Simulation summary

Ni$_3$Nb (No. 166); HSE06; calculated E$_{gap}$: 0.00 eV
BiCuSr (11$\bar{2}$0) (No. 194), 6.9 Å thick film; GAM; calculated E$_{gap}$: 0.00 eV
Sc2AsSb (P4/mmm), (110) surface, 11.2 Å film; PBEsol; calculated E$_{gap}$: 0.00 eV
ordered MgZr$_{0.5}$Ti$_{0.5}$, (110) surface slab, with a thickness of about 8 Å; HSE06; calculated E$_{gap}$: 0.00 eV
In$_2$Ti$_6$O (10$\bar{1}$0) (No. 164), 15.2 Å thick film; PBEsol; calculated E$_{gap}$: 0.00 eV
rock-salt yttrium nitride; rSCAN; calculated E$_{gap}$: 0.57 eV; vs experimental value: band gap = 1.5 eV
AlB$_2$P$_2$As (100) (No. 5), 10.3 Å thick film; LDA; calculated E$_{gap}$: 0.57 eV
La$_2$H$_5$ (110) (No. 141), 5.8 Å thick film; HISS; calculated E$_{gap}$: 0.00 eV
Ni3Ge4 (C2/m); HISS; calculated E$_{gap}$: 0.00 eV
CuAuCaGe$_2$ (100) (No. 119), 4.2 Å thick film; HSE03; calculated E$_{gap}$: 0.00 eV
Mo$_3$W$_4$ (No. 160); r2SCAN+rVV10+SOC; calculated E$_{gap}$: 0.00 eV
gamma′-Co$_3$Ta (311), 6.5 Å thick film; optB88-vdW; calculated E$_{gap}$: 0.00 eV
Bi$_2$UY (No. 123); PBEsol; calculated E$_{gap}$: 0.00 eV
Sn$_4$Pb$_2$S$_3$Se$_3$ (10$\bar{1}$0) (No. 164), 10.8 Å thick film; r²SCAN; calculated E$_{gap}$: 0.51 eV
CaPdPtGe2 (I-4m2), (100) surface, 6.4 Å film; r²SCAN; calculated E$_{gap}$: 0.00 eV
Sn$_4$NiCo (11$\bar{2}$0) (No. 166), 8.7 Å thick film; r²SCAN; calculated E$_{gap}$: 0.00 eV
SrAuP (P-6m2), (11-20) surface, 4.3 Å film; r²SCAN; calculated E$_{gap}$: 0.40 eV
Rh$_4$YMgSb$_2$ (11$\bar{2}$0) (No. 166), 4.4 Å thick film; HSE06; calculated E$_{gap}$: 0.00 eV
AlAu$_4$Mg$_2$Sr (10$\bar{1}$0) (No. 166), 3.9 Å thick film; PBEsol; calculated E$_{gap}$: 0.00 eV
Pt$_2$Hf, (101) surface slab, approximately 13 Å in thickness, {301}-oriented in the parent tetragonal frame, palladium in place of the outermost platinum; optB86b-vdW; calculated E$_{gap}$: 0.00 eV
Sc2Mn3Zn3Cd (Cm); HISS; calculated E$_{gap}$: 0.00 eV
1T-PdSe2 (P-3m1), sheet, 1 layer; HSE06+D3(BJ); calculated E$_{gap}$: 1.08 eV; vs experimental value: PdSe2 (puckered pentagonal layered, Pbca): band gap = 0.59 eV (few layers, film, 15 layers, 300 K, optical absorption)
Sn$_2$MnO$_2$Cl$_2$ (No. 12), ultrathin sheet, 2-layer slab; SCAN+rVV10 (remark: not the ground state); calculated E$_{gap}$: 1.76 eV
RbIF, (101) surface slab, film thickness ~8 Å, plane indexed on the ordered lattice, Na replacing the outermost Rb atoms; HISS; calculated E$_{gap}$: 2.96 eV